{"compound": "GeSeS", "space_group": "P2_1/c", "method": "r²SCAN+rVV10", "total magnetic moment per atom [μ_B/atom]": 0.00}
{"compound": "(021)-oriented WSi15C16 surface", "space_group": "Cm", "method": "r²SCAN", "surface formation energy [J/m²]": 2.56}
{"compound": "Cu2HgGeSeS3", "space_group": "Cm", "method": "the study of doping limits (r²SCAN, against HSE06's band edges)", "n-type Fermi-level pinning position below the conduction band edge [eV]": 0.137, "EF − EV at the p-type doping limit [eV]": 0.18}
{"compound": "Ba3Sn2O7", "space_group": "I4/mmm", "system": "(001) surface", "method": "r²SCAN+rVV10", "χ (semilocal DFT) [eV]": 1.43, "semilocal ionization energy [eV]": 4.11}
{"compound": "chalcopyrite CuGaTe2", "space_group": "I-42d", "method": "r²SCAN", "minimum swap energy ΔE_swap over pairs of unlike atoms [eV]": 0.81}
{"compound": "NiMn2S4", "space_group": "Imma", "method": "r²SCAN", "maximum atomic magnetic moment μ_max [μB]": 3.86, "net magnetization [T]": 0.58, "abs(P(EF)) [%]": 36, "energy of the lowest non-ferromagnetic order relative to the ferromagnetic state [meV per magnetic atom]": 50}
{"compound": "Sc2CH2", "space_group": "P-3m1", "method": "r²SCAN", "cell volume per atom [Å³/atom]": 10.8}
{"compound": "K2SiSeS2", "space_group": "C2/m", "method": "r²SCAN+rVV10", "formation energy from the elements [eV/atom]": -1.25}
{"compound": "Ti6TaRe2", "space_group": "C2/m", "method": "r²SCAN", "cell volume per atom [Å³/atom]": 16.4}
{"compound": "Pd2HfGa", "space_group": "P63/mmc", "method": "r²SCAN", "formation energy from the elements [eV/atom]": -0.77}
{"compound": "Ta2N", "space_group": "P-31m", "system": "Mn in dilute solid solution", "method": "r²SCAN", "manganese heat of solution [eV]": 0.90, "dissolution energy of manganese at saturation [eV]": 0.92, "relaxation volume of the Mn solute [Å^3]": -1.8}
{"compound": "(0001)-oriented LaHfSbO6 surface", "space_group": "P312", "method": "r²SCAN", "remark": "with the H2O split", "energy change upon H2O adsorption on a metal or metalloid ion [eV]": -1.78, "ΔΔE_ads(H2O − NH3) at a metal/metalloid ion site [eV]": -0.69}
{"compound": "AgAuZn2", "space_group": "Fm-3m", "experiment": "volume = 15.60 Å³/atom (diffraction)", "method": "r²SCAN", "cell volume per atom [Å³/atom]": 15.5}
{"compound": "Fe7Si4O16", "space_group": "P1", "method": "r²SCAN+U", "bulk modulus [GPa]": 122}
{"compound": "Ba4Nb2O9", "space_group": "P321", "method": "r²SCAN", "D_calc [g cm⁻³]": 5.63, "decomposition energy ΔEd (compound minus competing phases) [meV atom⁻¹]": -29, "cohesive energy [eV/atom]": 6.26}
{"compound": "Ti2B3", "space_group": "Cmcm", "method": "r²SCAN", "cell volume per atom [Å³/atom]": 9.3}
{"compound": "Cu2BeSnS4", "space_group": "I-4", "method": "HSE06", "calculated VBM–CBM gap [eV]": 1.74}
{"compound": "V2B3", "space_group": "Cmcm", "system": "dilute Ag solute", "method": "r²SCAN", "silver heat of solution [eV]": 3.46, "dissolution energy of silver at saturation [eV]": 3.46, "relaxation volume of the Ag solute [Å^3]": 5.3}
{"compound": "ilmenite LiNbO3", "experiment": "LiNbO3 (hexagonal, R3c): formation enthalpy = -1365.2 kJ/mol (298 K)", "method": "r²SCAN", "formation energy from the elements [eV/atom]": -2.77}
{"compound": "Li2Ba4Cd3P6", "space_group": "Cmcm", "method": "r²SCAN", "D_calc [g cm⁻³]": 4.77, "decomposition energy ΔEd (compound minus competing phases) [meV atom⁻¹]": -25, "cohesive energy [eV/atom]": 3.29}
{"compound": "NiPt3Si4", "space_group": "P21/m", "system": "interstitial Cu", "method": "r²SCAN", "Δμ_tot of the cell upon incorporation of a single Cu atom [μB]": 0.00}
{"compound": "Gd4O4(BO3)Cl", "space_group": "P2_1/c", "method": "r²SCAN", "D_calc [g cm⁻³]": 6.88, "decomposition energy ΔEd (compound minus competing phases) [meV atom⁻¹]": -19, "cohesive energy [eV/atom]": 6.85}
{"compound": "Cu4Au3Al", "space_group": "P4/mmm", "method": "r²SCAN", "formation energy from the elements [eV/atom]": -0.12}
{"compound": "Ni7Si3", "space_group": "C2/m", "system": "(20-1) surface, no spin", "method": "r²SCAN", "surface formation energy [J/m²]": 2.01}